First-principles data

r2SCAN predicts that LaPd2Ge2 (I4/mmm) (under an applied pressure of 6 GPa) has a lowest optical phonon at the zone centre (negative if imaginary) of 60.68 cm⁻¹.

MS2 predicts that BaPbTi2O6 (P4mm) (remark: doubtful) has an electron effective mass of 0.67 electron masses.

PBEsol predicts that wurtzite InP (under uniaxial strain of +2.4% in the [0001] direction) has an energy relative to the unstrained cell of 5.138 meV/atom and a uniaxial stress, positive in tension of 2.716 GPa.

PBE predicts that Ni5Ga4Ge (Cmcm) has a magnetic moment of 0.00 μB per atom.

As measured, unstrained ZnS (10-layer polytype, P63mc) has a volume of 19.76 Å³/atom (diffraction). PBE gives ZnS (P3m1) (under biaxial strain of -3.6% in the (0001) plane) a volume of 19.2 Å³ per atom.

SevenNet-l3i5 (machine-learned potential) gives Hf7NbN8 (C2/m) a lowest optical phonon at the zone centre (negative if imaginary) of 85.09 cm⁻¹.

PBEsol predicts that Li3NbTe3S (R3m) has a lattice constant a of 8.650 Å, a lattice constant c of 11.89 Å, a density of 3.418 g/cm³ and a mean distance to the nearest neighbour of 2.454 Å.

r2SCAN predicts that cubic double perovskite Sr2GaSbO6 (remark: doubtful) has a hole mass (harmonic mean over directions) of 0.989 m_e.

BLYP predicts that LiScSTe (Pmm2) (under biaxial strain of -3% in the (001) plane) has a volume of 23.2 Å³ per atom.

PBEsol predicts that Pd2Au (Immm) has a density of states within about 0.2 eV of the Fermi level of 1.322 states/eV per atom.

r2SCAN predicts that GeSi2O6 (C222) (+3.6% biaxial strain in the (100) plane, other dimensions held) has an energy relative to the unstrained cell of 31.60 meV/atom and a mean in-plane stress, positive in tension of 9.244 GPa.

MS2 predicts that PtPd3Ge4 (Pm) has a density of states within about 0.2 eV of the Fermi level of 0.281 states/eV per atom.

r2SCAN gives Ba2ZrTe4 (I4/mmm) (remark: doubtful) a density of states within about 0.2 eV of the Fermi level of 0.076 states/eV per atom.

PBE predicts that CePbGa2O6 (R32) (remark: doubtful: the differences between the cells may be largely numerical noise or rounding) has a hole mass (harmonic mean over directions) of 1.870 m_e.

PBEsol predicts that IrCo2NiCu4 (P4/mmm) (on the lattice of IrCo2NiAl4) has a mean distance to the nearest neighbour of 2.480 Å and a mean distance from the Cu site to its 14 nearest neighbours of 2.662 Å.

PBE gives zircon-type ScPO4 (I41/amd) (+1% biaxial strain in the (001) plane) a strain normal to the (001) plane of -0.561 %.

PET-MAD-S 1.6 (machine-learned potential) predicts that Ti3VSi4 (Pmmm) has a formation energy of -0.47 eV per atom.

r2SCAN predicts that PtPdSi2 (Pmn21) (under uniaxial strain of -1.5% in the [100] direction) has a density of states within about 0.2 eV of the Fermi level of 0.264 states/eV per atom, an energy relative to the unstrained cell of 1.324 meV/atom and a uniaxial stress, positive in tension of -1.592 GPa.

HSE06@PBE predicts that W3MoSe6Te2 (P3m1) (under biaxial strain of -0.75% in the (0001) plane) has a computed smallest direct gap of 1.852 eV.

PBEsol predicts that Si3C (R3m) has a lattice constant a of 3.298 Å, a lattice constant c of 18.07 Å, a density of 2.816 g/cm³, a mean distance to the nearest neighbour of 2.015 Å, a shortest distance from Si to its first shell of neighbours of 1.909 Å and a longest distance from Si to its first shell of neighbours of 2.346 Å.

PBE+D3 gives ordered CdSe0.5Te0.5 (P3m1) (under biaxial strain of +0.8% in the (0001) plane) a computed band gap of 0.22 eV.

PBE+D3(BJ) gives TiSn3S4Se4 (P3m1) (under uniaxial strain of +1% in the [0001] direction) a mean transverse strain of -0.086 %.

PBE predicts that ordered In1.5Ga0.5O3 (R3) has a lattice constant a of 5.449 Å, a lattice constant c of 14.43 Å, a density of 6.849 g/cm³ and a mean distance to the nearest neighbour of 2.074 Å.

PBE+U gives Mo4Mn2TlO17 (P-3m1) a largest spin moment on one atom of 2.820 μB.